First-principles data

We ran r²SCAN+D3(BJ)-ATM on In4Al3Sb6As [R3m] and found that its formation energy per atom is -0.21 eV atom⁻¹.
We ran DFT-PBEsol on Ca1 Ni1 Si2 [P6$_{3}$/mmc] and found that its min. optical phonon freq. at Γ (imag. as negative) is 91.53 cm^-1, its ρ$_{ph}$(300 K) in the ab plane is 15.40 uOhm cm, its c-axis electron-phonon resistivity at 300 K is 13.95 uOhm cm, its e-ph coupling constant is 0.312 and its electronic mean free path ℓ at 300 K is 10.11 nm.
We ran HSE12s on Ba2Bi2O2Te3 [C2/m] and found that its calculated energy gap is 1.63 eV.
When Ge1 Se4 Sn1 [C2] ([100] axis strained uniaxially by -1%) is calculated with PET-OMat-S (machine-learned potential), the average volume per atom is 32.1 Å^3/atom.
When Hf2 Ir1 Ti3 [R$\bar{3}$m] is calculated with DFT-PBEsol (remark: without LO-TO splitting), the highest phonon wavenumber at q = 0 (without LO–TO splitting) is 359 cm^-1.
When C3 Ge2 Pb5 [I$\bar{4}$m2] is calculated with DFT-r2SCAN, the average volume per atom is 23.6 Å^3/atom.
We ran DFT-PBEsol on Br2 I1 Li1 [P6$_{3}$/mmc] (uniaxially strained by +2% along [1$\bar{1}$00], zero transverse strain) and found that its E(ε) − E(0) is 0.768 meV/atom and its uniaxial stress (tension positive) is 0.394 GPa.
When Ta5 V1 [Cmmm] is calculated with BLYP, the calculated energy gap is 0.00 eV.
When Rh1 V1 [P2/m] is calculated with HISS, the min. optical phonon freq. at Γ (imag. as negative) is 129.6 cm^-1.
When Li1 Na2 S3 [Cm] is calculated with AK13, the one-third of the trace of the high-frequency dielectric tensor is 2.980 and the isotropically averaged refractive index n(λ → ∞) is 1.726.
When Ag2 Ba1 S4 Si1 [I222] is calculated with DFT-r2SCAN, the mass density is 4.560 g cm⁻³, the average nearest-neighbor distance is 2.369 angstrom, the length of lattice vector a is 6.690 angstrom, the unit cell dimension b is 6.922 angstrom, the lattice parameter c is 8.011 angstrom and the ⟨d$_{NN}$⟩ (S site, 3-fold coordination) is 2.471 angstrom.
When Si1 Ti3 [Pm$\bar{3}$n] is calculated with DFT-PBEsol, the formation energy per atom is -0.51 eV atom⁻¹.
When In2SnS [I-42d] (+1.5% biaxial strain in the (001) plane, other dimensions held) is calculated with DFT-r2SCAN, the E(ε) − E(0) is 3.959 meV/atom and the average of the two in-plane principal stresses (tension taken as positive) is 1.313 GPa.
We ran DFT-r2SCAN on Mo2 Nb1 Se8 W1 [Pmm2] and found that its N(E) within ~0.4 eV of E$_{F}$ is 0.308 states/eV per atom.
When Cu1 Pt1 Sn8 [C222] is calculated with DFT-PBEsol (remark: without LO-TO splitting), the highest phonon wavenumber at q = 0 (without LO–TO splitting) is 160 cm^-1.
We ran rVV10 on Bi1 Br4 Lu3 O4 [I4mm] and found that its average volume per atom is 20.5 Å^3/atom.
When Cu2 Ir1 Zn3 Zr3 [P$\bar{6}$2m] is calculated with BEEF-vdW, the calculated energy gap is 0.00 eV.
When Ag2 Ga1 Sr1 [R$\bar{3}$m] is calculated with SevenNet-0 (machine-learned potential), the min. optical phonon freq. at Γ (imag. as negative) is 55.04 cm^-1.
When As2 Ga1 In5 Sb4 [C2] is calculated with GAM, the formation energy per atom is -0.08 eV atom⁻¹.
We ran DFT-r2SCAN on Cu3 Li1 Te4 Ti1 [P$\bar{4}$3m] ((111) biaxial strain, ε = +3%) and found that its E(ε) − E(0) is 8.926 meV/atom and its average of the two in-plane principal stresses (tension taken as positive) is 1.863 GPa.
We ran PET-MAD-S 1.6 (machine-learned potential) on Ag1 Pd4 Pt4 Zn1 [C2/m] and found that its average volume per atom is 15.1 Å^3/atom.
We ran TM on B2 Mg1 Ni2 [I4/mmm] and found that its N(E) within ~0.2 eV of E$_{F}$ is 0.536 states/eV per atom.
When BaYZn2Ge2 [P-3m1] (on the lattice of BaCaZn2Ge2) is calculated with DFT-r2SCAN, the N(E) within ~0.2 eV of E$_{F}$ is 0.589 states/eV per atom, the polarization-averaged intraband plasma energy is 2.891 eV, the in-plane Drude plasma frequency is 3.420 eV, the directionally averaged resistivity–mean free path product is 21.60 10⁻¹⁶ Ω m² and the basal-plane ρλ is 15.93 10⁻¹⁶ Ω m².
When BaCaPt2N2 [P-4m2] is calculated with DFT-PBEsol (remark: doubtful), the electrical resistivity at 300 K is 5.8 uOhm cm.
When trigonal BaSi$_{2}$ ((10$\bar{1}$0) biaxial strain, ε = -1.5%) is calculated with DFT-r2SCAN (remark: without LO-TO splitting), the highest phonon wavenumber at q = 0 (without LO–TO splitting) is 417 cm^-1. Experiment gives BaSi2 (orthorhombic, Pnma) a highest zone-centre phonon of 486 cm⁻¹ (film, Raman microscopy).
When Al1 Ga1 Hg1 S3 Se1 [P1] ((010) biaxial strain, ε = -2%) is calculated with DFT-r2SCAN, the min. optical phonon freq. at Γ (imag. as negative) is 50.65 cm^-1, the one-third of the trace of the high-frequency dielectric tensor is 6.104 and the isotropically averaged refractive index n(λ → ∞) is 2.470.
We ran DFT (LDA) on Co1 Ni1 Si2 Zr1 [I$\bar{4}$m2] and found that its net magnetic moment μ is 0.07 Bohr magnetons per atom.
We ran DFT-HSE06 on Cd2 O6 Sr1 Te1 [R$\bar{3}$] and found that its min. optical phonon freq. at Γ (imag. as negative) is 77.50 cm^-1.
We ran DFT-PBEsol on high-temperature hexagonal BaAl$_{2}$O$_{4}$ (remark: without LO-TO splitting) and found that its highest phonon wavenumber at q = 0 (without LO–TO splitting) is 957 cm^-1.
When Sc3Zn2Cd [P4/mmm] (on the lattice of Sc3Zn2In) is calculated with DFT-HSE06, the calculated energy gap is 0.00 eV.
We ran r²SCAN+D3(BJ) on rhombohedral Bi2Se3 [R-3m] (-4.5% uniaxial strain along [0001], other dimensions held) (remark: without LO-TO splitting) and found that its highest phonon wavenumber at q = 0 (without LO–TO splitting) is 186 cm^-1. Experiment gives Bi2Se3 (R-3m) a highest zone-centre phonon of 178 cm⁻¹ (at 4 K, by Raman scattering, on a single crystal).
We ran PET-MAD-S 1.6 (machine-learned potential) on Al5 N1 P4 [Imm2] and found that its bulk modulus is 95 GPa.